DFT results

According to rVV10, C$_4$H$_5$N$_3$S (P$\bar{1}$) has an average volume per atom of 10 Å³/atom. In experiments on it, the volume is 10.78 Å³/atom (113 K, diffraction).
According to HSE12s, Y$_5$ScNi$_2$Zn$_4$ (C2/m) (+2% equibiaxial strain in (001)) has an average volume per atom of 22 Å³/atom.
At the r2SCAN+rVV10 level, HfVS$_3$Te (P3m1) shows an average volume per atom of 23 Å³/atom.
At the HSE06 level, V$_2$RhPt (P4/mmm) shows an average volume per atom of 14 Å³/atom.
At the HSE06 level, CdZn$_2$STe$_2$ (C222) shows an average volume per atom of 25 Å³/atom.
At the r2SCAN level, BaMg$_2$P$_2$O$_8$ (P$\bar{3}$) (-2% equibiaxial strain in (0001)) shows an average volume per atom of 15 Å³/atom.
At the r2SCAN+D3(BJ) level, Sn4S4Se3Te (P3m1) shows an average volume per atom of 25 Å³/atom.
According to GFN1-xTB (tight binding), Nb$_7$Ni (R$\bar{3}$m) (-1% strain applied along the [11$\bar{2}$0] axis) has an average volume per atom of 19 Å³/atom.
According to SevenNet-l3i5 (machine-learned potential), Hf$_3$Sc$_3$Ru$_4$Ir$_2$ (P4/mmm) has an average volume per atom of 17 Å³/atom.
According to r2SCAN+rVV10, Cs$_3$SO$_4$F (P$\bar{4}$3m) has an average volume per atom of 23 Å³/atom.
At the PBEsol level, Ag$_4$CuAuV$_2$Te$_8$ (I$\bar{4}$m2) shows an average volume per atom of 29 Å³/atom.
At the r2SCAN level, WRh$_3$ (I4/mmm) shows an average volume per atom of 14 Å³/atom. Measurements on WRh3 (P63/mmc) find a volume of 14.00 Å³/atom (diffraction).
At the r2SCAN level, WMo$_5$N$_3$ (P3m1) (+2% equibiaxial strain in (0001)) shows an average volume per atom of 12 Å³/atom.
According to HSE06, ordered Cd$_{0.75}$Hg$_{0.25}$Te (Fmm2) (-0.75% strain applied along the [110] axis) has an average volume per atom of 35 Å³/atom.
At the r2SCAN level, Nb$_5$MoCu$_4$ (P4/mmm) shows an average volume per atom of 15 Å³/atom.
At the PBEsol level, Pb$_4$CdS$_2$Se$_3$ (R$\bar{3}$m) shows an average volume per atom of 26 Å³/atom.